First-principles data

Sb_Co in CoSi2(111) (Si-terminated, site depth 0.7 Å), Sb moves off-site on relaxation by r2SCAN+rVV10 on rescaled rev-vdW-DF2 geometries (remark: the same calculation in rev-vdW-DF2 missed its lab check on pure metals; the thin clean slab is slightly more stable with its upper planes slid) -> substitution energy ΔE_sub (Sb source: SbH3 gas minus 3/2 H2, Co sink: bulk ferromagnetic Co) -0.50 eV
B2 ScCd, r2SCAN lattice parameters and atomic positions by PBEsol + Boltzmann transport with a constant relaxation time (remark: the same calculation in r2SCAN missed its lab check on Hall coefficients for a constant mean free path) -> normal Hall coefficient at 295 K (low field, negative for n-type conduction) 1.50 ×10⁻¹⁰ m³/C
reaction 2 Ru(chd)(CO)3(g) + 6 SiH3Cl(g) → Ru2Si3(s) + 2 chd(g) + 3 SiCl2(g) + 6 CO(g) + 9 H2(g), chd: 1,3-cyclohexadiene by optB88-vdW//rev-vdW-DF2 (remark: this method missed its lab check, putting depositions too far uphill) -> ZPE-uncorrected reaction energy (electronic energies only) 6.26 eV, ΔG_rxn (200 °C, each gas at 1 bar) -1.99 eV, ΔG_rxn (300 °C, each gas at 1 bar) -3.54 eV, ΔG_rxn (400 °C, each gas at 1 bar) -5.08 eV
amorphous multicomponent oxide with In, Ga and Zn cations in a mole ratio of 2:3:1, In atom (neighbours O at 2.10, 2.15, 2.18, 2.18, 2.25 and 2.39 Å; nearest metal Ga at 3.07 Å; 4.1 Å from the defect) at an O vacancy holding one H (charge 0; as H on metal; the missing O was bonded to 1 In and 2 Ga; nearest metals In at 2.0 Å, Zn at 2.2 Å, In at 3.1 Å, Ga at 3.2 Å and Ga at 3.2 Å) by LAK on r2SCAN geometries (remark: a learned potential made the glass; this form is never the stable one in HSE06) -> s contribution to the local spin moment in the PAW sphere 0.008 electrons, p component of the local spin magnetization in the PAW sphere 0.004 electrons, local d spin magnetization in the PAW sphere 0.001 electrons
beta-Si3N4, Ge_N defect, charge +3, on the N site with 3 Si at 1.73 to 1.74 Å, atom: N with 4 Si at 1.85 to 1.87 Å, 4.5 Å from the defect by r²SCAN (remark: the vacancy's electrons may be shared out unevenly) -> QTAIM atomic charge of N in the ground state -2.36 e, shift in the QTAIM atomic charge of N from its value in the defect-free crystal -0.03 e
a Si vacancy with added 3 H near the interface of HfO2/SiO2 on Si0.75Ge0.25(001) strained to Si, 3.1 Å into the Si0.75Ge0.25 from interface 1, the upper (001) face of Si0.75Ge0.25 against SiO2 by HSE (remark: one site in one model) -> total spin magnetisation in charge state 0 1 μB, maximum on-site spin moment from Hirshfeld partitioning, on Si, charge state 0 0.51 μB
solid Zr(C6H10NO)2(NEt2)2 (C6H10NO has SMILES CN=C(C)C=C(C)[O-]), crystalline molecular solid, C2/c symmetry, primitive-cell Z = 2 by PBE0-D4//rev-vdW-DF2 (remark: the same calculation in rev-vdW-DF2 missed its lab check on differences between like compounds) -> sublimation energy excluding zero-point and thermal contributions 110.9 kJ mol⁻¹, Δ_subH at 298 K (approximated by static Δ_subE − 2RT) 106.0 kJ mol⁻¹, D4 dispersion contribution to the static sublimation energy 130.2 kJ mol⁻¹
bare monoclinic HfO2(001), ordered monolayer of the carboxylic acid C5H10O2 (R-COOH → RCOO* + H*, R = butyl, H* on a surface anion) by BEEF-vdW on rev-vdW-DF2 geometries (remark: not checked against measurements; a small difference, which magnifies errors; at one density or more, includes a rearrangement of the surface) -> energy change per molecule added on taking the packing density from 2.53 to 3.79 per nm² (negative if energy is released) -1.0 eV
D019 Ti3Al by RPBE//rev-vdW-DF2 -> ΔHf -0.28 eV per atom [expt.: formation enthalpy = -100 kJ/mol]
the reaction HN(CH3)2* → N(CH3)2* + H* on Si-terminated tetragonal MoSi2(112) precovered with 14.5 Si per nm², 1.24 nm² cell by RPBE//rev-vdW-DF2 (remark: the surface itself rearranges; the layer rearranges into a higher form than its reference, and a lower one may exist; the layer is metastable) -> activation energy (Ea) relative to the adsorbed reactant state 0.72 eV
aqueous etch step in which water, assisted by NH3, cleaves the Si-Si bond of the Si cluster model Si(SiH3)2(OH)-SiH3, associative attack at 1 molar etchant, with 3 more water molecules included explicitly by ωB97M-V/C-PCM//B3LYP-D4 (remark: this method missed its lab check; rough, as its top isn't a saddle) -> Gibbs free energy barrier at 25 °C (largest rise from the reactants or any preceding minimum) 75.1 kJ mol⁻¹, per-bond log10 TST rate (rate in s⁻¹) for 1 M etchant at T = 25 °C -0.4
SiO2 on Si3N4, Si atom (bonded to 4 O at 1.58 to 1.75 Å; 2.6 Å from the defect's centre; 1.2 Å into the amorphous SiO2 from the interface) at an O vacancy (charge +2; 2.7 Å into the amorphous SiO2 from the interface) in a stack by PBEsol ΔSCF on HSE06 geometries (remark: atoms' shifts narrowly missed their lab check; one small model of the interface; a final state kept from drawing electrons into an empty level; the frozen core made Si's shifts 12% too large in test molecules) -> Si 2p BE shift vs. the same atom without the defect 1.83 eV, Si 2p core-level shift in the initial-state approximation, with respect to the same atom in the absence of the defect 1.90 eV, core-hole screening contribution to the Si 2p shift with respect to the same atom in the absence of the defect -0.07 eV
Si, Tc_i defect, charge 0, spin 1/2, about D2d symmetry, nucleus: Si with 4 Si at 2.35 to 2.36 Å, 8.17 Å from the atom with the most spin, mean of 8 alike by HSE (remark: sensitive to the k-mesh) -> N↑ − N↓ in the atom's Voronoi cell 0.003 electrons, integrated p spin density inside the atomic PAW sphere 0.001 electrons
reaction Si(OH)2F-OSi(OH)3 + HF + HCl (aq, Si-O cleavage, SiO2 cluster model), 3 more waters included explicitly, 1 mol dm⁻³ etchant with its components already associated, proceeds associatively by r2SCAN-D4/SMD//B3LYP-D4 (remark: this method missed its lab check; in ωB97M-V/SMD it lies below a neighboring minimum, so is no barrier from that side) -> ΔG of TS2 vs. separated reactants (H transfer, 25 °C) 14.0 kJ mol⁻¹
TiN (Fm-3m, no. 225), Ni diffusing interstitially by r²SCAN -> net Bader charge of the Ni atom in the transition state 0.13 e, m_Ni at the TS 0.0 μB, saddle-point relaxation volume 17.2 Å^3, closest Ni-N contact in the saddle-point configuration 1.77 Å, closest Ni-Ti contact in the saddle-point configuration 2.03 Å
bare Ru(0001) vs. a-SiO2 (4.1 OH/nm²), initial uptake of tricarbonyl(trimethylenemethane)ruthenium after the inhibitor benzenethiol (100 Pa; a layer with a one-molecule gap in each cell wherever it stays), under 10 Pa of precursor by transition-state theory on rev-vdW-DF2//r2SCAN+rVV10 (no better than guessing on published processes) (remark: this method missed its lab check on sticking probabilities; first steps on ideal surfaces, not a film's selectivity; one patch of a glass that a learned potential made; the limits are for a further step that takes 1 s or no time; the reference surface relaxed to a lower form; the slab has a lower form; this approach missed its lab check on selectivity; uptake on Ru(0001) may be too high) -> lower limit of log10 r_uptake(Ru(0001)) − log10 r_uptake(SiO2) at 250 °C 7.9, lower limit of log10 r_uptake(Ru(0001)) − log10 r_uptake(SiO2) at 350 °C 7.5, upper limit of log10 of the uptake rate on Ru(0001) over that on SiO2 at 250 °C 10.3, upper limit of log10 of the uptake rate on Ru(0001) over that on SiO2 at 350 °C 11.6
CH3CC_ads → CH2CC_ads + H_ads step on the Ru/Si-terminated surface of CsCl-type RuSi(110) by r2SCAN+rVV10//rev-vdW-DF2 (remark: not checked against measurements) -> energy of reaction with all species adsorbed separately 0.56 eV
splitting of surface-bound MoO2(NH3)Br into surface-bound MoO2(NH3) and one bromine adatom on the (001) face of beta-Mo2N terminated by molybdenum and nitrogen by harmonic transition-state theory on optB88-vdW//rev-vdW-DF2 (remark: the same calculation in rev-vdW-DF2 missed its lab check on barriers; the barrier may be too low, as DFT didn't follow the whole path) -> log10(kf/s⁻¹) at 200 °C 9.3, log10(kf/s⁻¹) at 300 °C 9.8, log10(kf/s⁻¹) at 400 °C 10.2, log10 kb (s⁻¹ per site, unit coverages) at 300 °C 4.6
perovskite-structured BaZrO3, I4/mcm film in (001) orientation, strained -1% along both in-plane directions by HSE06 on r2SCAN+rVV10 geometries (remark: not checked against measurements) -> calculated bandgap 4.81 eV
the 180° domain wall on (11-20) in wurtzite Zn0.833Mg0.167O, the armchair inversion boundary, one random arrangement of 240 sites by r2SCAN+rVV10 -> a-axis lattice parameter (single domain) 3.232 Å, c-axis lattice constant of the single-domain state 5.178 Å
gas-phase dissociative electron attachment e⁻ + In(SiMe3)Cl2 → InCl2⁻ + SiMe3 by PBE0-D3(BJ)//ωB97X-D3(BJ) (remark: not checked against measurements) -> minimum energy thermochemically required for the reaction at 0 K -0.45 eV
the Σ7 (321)[-111] symmetric tilt grain boundary in bcc Mo by GGA-PBEsol (remark: the same calculation in r2SCAN missed its lab check) -> σGB (grain boundary energy) 1.946 J m⁻²
Sc3Ni2Si3 (Cmcm, no. 63), structure optimized with r2SCAN, axes chosen so that c > b > a by LAK + Boltzmann transport with a constant mean free path (remark: not checked against measurements) -> orbital MR (B ⊥ I, Bλ = 100 T nm, three-axis average) 0.67 %, orbital MR (B ⊥ I, Bλ = 1000 T nm, three-axis average) 20 %, orbital Δρ∥/ρ0 averaged over three axes at Bℓ = 100 T·nm 0.18 %, orbital Δρ∥/ρ0 averaged over three axes at Bℓ = 1000 T·nm 4.3 %
non-crystalline InGaZnO4, O atom (bonded to 2 In and 2 Zn; 3.11 Å from the defect) at an O vacancy holding one H (charge +1; as H on metal; the missing O was bonded to 3 In and 1 Zn; nearest metals In at 2.1 Å, In at 2.3 Å, In at 2.4 Å, Zn at 2.4 Å and Zn at 3.0 Å) by HSE06 on r2SCAN geometries (remark: such values missed their lab check; a learned potential made the glass) -> ¹⁷O C_Q 4.27 MHz